NbW$_{4}$Mo$_{5}$ (P4/mmm, tetragonal), +2% [001] uniaxial strain, lateral dimensions fixed
functional: PBEsol
density of states within about 0.2 eV of the Fermi level: 0.615 states/eV per atom
uniaxial stress, positive in tension: 9.677 GPa

VAs2 (I4/mmm)
functional: HSE06
theoretical band gap: 0.0 eV

In3Cu2Co2Sb3 (P3m1)
functional: PBEsol+DMFT
theoretical band gap: 0.0 eV

C20H12N4NiS8 (P-1), at 4 GPa
functional: r²SCAN+D3(BJ)
volume: 10 Å³ per atom
expt.: C20H12N4NiS8 (P-1) at ambient pressure: volume 13.13 Å³/atom (293 K, diffraction)

InGa$_{6}$N$_{4}$As$_{3}$ (R3m, rhombohedral)
functional: vdW-DF
density of states within about 0.4 eV of the Fermi level: 0.101 states/eV per atom

NbMo$_{3}$S$_{2}$Se$_{6}$ (P$\bar{6}$m2, hexagonal)
functional: r²SCAN+D3(BJ)
energy of formation: -0.9 eV per atom

Cs$_{2}$KTiF$_{6}$ (Fm$\bar{3}$m, cubic)
functional: rSCAN
theoretical band gap: 0.0 eV

rutile-type TaO$_{2}$, -3.6% biaxial (110) strain at constant perpendicular cell length
functional: LDA
theoretical band gap: 0.0 eV
expt.: TaO2 (P42/mnm): band gap 0.3 eV (film, spectroscopic ellipsometry)